SevenNet-l3i5 (machine-learned potential) predicts that ThCr2Si2-type SrCo2Si2 (remark: without LO-TO splitting) has an ω_max(Γ) of 363 1/cm.
DFT (PBEsol) gives Mg2ScZn6 (P6/mmm) (using the Mg2TiZn6 cell parameters) a bulk resistivity at room temperature of 17.8 μΩ·cm.
DFT (r2SCAN) gives PdSn2 (Fm-3m) (uniaxial strain ε = -3% along [001]) a V/N of 22.5 A^3/atom. Experimentally, unstrained PdSn2 (I41/acd) has a volume of 21.37 Å³/atom (diffraction).
hybrid DFT (HSE06) gives SnZn4S5 (Imm2) (remark: without LO-TO splitting) an ω_max(Γ) of 328 1/cm.
TPSS predicts that ScAlN2 (R3m) (at 12 gigapascals) has a V/N of 11.8 A^3/atom.
rVV10 gives In2TeS4 (C2/m) (-0.75% biaxial strain parallel to (001)) a V/N of 26.6 A^3/atom.
DFT-LDA predicts that RbRhO2 (R-3m) has a GH of 81.82 GPa, an isotropic Young's modulus in the Voigt–Reuss–Hill (VRH) scheme of 207.0 GPa, a C11 of 304.5 GPa, a C12 of 87.78 GPa and a C13 of 85.01 GPa.
DFT (PBEsol) gives ScNiGa (P6_3/mmc) an average DOS within approximately ±0.2 eV of the Fermi level of 0.503 states/eV per atom, a GH of 56.94 GPa, an isotropic Young's modulus in the Voigt–Reuss–Hill (VRH) scheme of 147.1 GPa, a Drude plasma energy ħω_p averaged over directions of 4.856 eV, a ħω_p,ab of 4.351 eV and an ωp ∥ c of 5.735 eV.
DFT (PBEsol) predicts that MgZnO2 (P-6m2) (+2.4% [1-100] uniaxial strain, lateral dimensions fixed) has an energy relative to the unstrained structure of 3.533 meV atom⁻¹ and a uniaxial stress (tension positive) of 4.496 GPa.
HSEsol gives MnPd2Ga (Fm-3m) a magnetic moment per atom of 1.14 Bohr magnetons per atom.
DFT (r2SCAN) gives Y3AsTe2 (P-3m1) (+1.5% biaxial strain in the (0001) plane, other dimensions held) a nearest-neighbor distance averaged over all atoms of 3.000 angstrom, a distance from arsenic to the closest atom in its first coordination shell of 2.902 angstrom and a longest center-to-vertex distance in the As coordination polyhedron of 2.902 angstrom.
DFT (PBEsol) predicts that AgBS2 (I-42d) has a ΔHf of -0.30 eV/atom.
PBEsol+DMFT predicts that MoAlGe (P3_212) has a largest screened d-shell local moment in the paramagnetic phase of 0.157 μB, a maximum equal-time d-shell moment of 1.751 μB and a QP mass enhancement of 1.125.
DFT-LDA predicts that Hf3Bi (Pm-3n) has a V/N of 20.9 A^3/atom.
AM05 predicts that BaAs2 (C2/c) has a calculated band gap of 0.00 eV.
mTASK gives Ca4AsSe2Cl (I4/mmm) a calculated band gap of 2.98 eV.
hybrid DFT (HSE06) predicts that NbO (Pm-3m) (+3% biaxial strain parallel to (110)) has a V/N of 12.8 A^3/atom. Measurements on unstrained NbO (Pm-3m) find a volume of 12.44 Å³/atom (diffraction).
PET-OMat-S (machine-learned potential) gives Mg2CdSc6Hg3 (Cmmm) a lowest optical-branch frequency at the BZ center (negative for an imaginary mode) of 40.83 1/cm.
HISS+SOC gives BeTe (P4_2/mnm) (+2% [110] uniaxial strain, lateral dimensions fixed) a calculated minimum direct energy gap of 2.979 eV. Experiment gives unstrained BeTe (F-43m) a smallest direct gap of 4.2 eV.
DFT (PBEsol) predicts that Cu2CdSiS2Te2 (Fmm2) has a ΔHf of -0.29 eV/atom.
r²SCAN+rVV10 gives PbTa2O6 (P4/mmm) (uniaxial strain ε = +1.5% along [001]) an energy relative to the unstrained structure of 3.016 meV atom⁻¹ and a uniaxial stress (tension positive) of 4.525 GPa.
HISS predicts that Y6SnGeC2 (Fm-3m) has a V/N of 22.7 A^3/atom.
DFT (PBEsol) predicts that V4Mo3 (R-3m) has a calculated band gap of 0.00 eV.
DFT (r2SCAN) predicts that Mg2Ni3As (R-3m) (remark: without LO-TO splitting) has an ω_max(Γ) of 351 1/cm.
DFT (r2SCAN) gives TaNiP (P-6m2) a V/N of 13.2 A^3/atom.
DFT-LDA gives δ′-NbN (at 2.5 gigapascals) a calculated band gap of 0.00 eV. In experiments on NbN (Fm-3m) at ambient pressure, the band gap is 0 eV (a metal, no gap).
PBEsol+U+SOC gives GdPd2In (Fm-3m) (+2% biaxial strain in the (001) plane, other dimensions held) an average DOS within approximately ±0.2 eV of the Fermi level of 0.582 states/eV per atom, a max. atomic spin moment ms of 6.883 μB and a largest magnitude of the atomic orbital moment μL of 0.002 μB.
DFT (PBEsol) predicts that tetragonal PbTiO3 (P4mm) (remark: doubtful: it relaxed to a cell whose proportions differ from the given one's by over 8%) has a calculated band gap of 1.70 eV.
TM predicts that MoCd4 (Im-3m) has a V/N of 26.0 A^3/atom.
optB86b-vdW predicts that Y2HfP3 (I4/mmm) has an average DOS within approximately ±0.4 eV of the Fermi level of 0.263 states/eV per atom.
DFT (PBEsol) gives Au4In7Pd (P-43m) (remark: doubtful: the cell and its end members may not have kept one structure) an enthalpy of mixing ΔH_mix from the Fm-3m end members AuIn2 and AuPd2 of -43.11 meV atom⁻¹.
DFT (PBEsol) gives TiNbGe (P4/nmm) an ab-plane ρ × λ of 9.988 10⁻¹⁶ Ω m², an E − E(P-62m) of 56.01 meV atom⁻¹, a νH of 0.304, a longitudinal wave speed cL in a polycrystal of 6.061 km/s, a S-wave velocity of the polycrystalline material of 3.214 km/s and a Debye temperature ΘD from the average sound velocity of 424.6 K.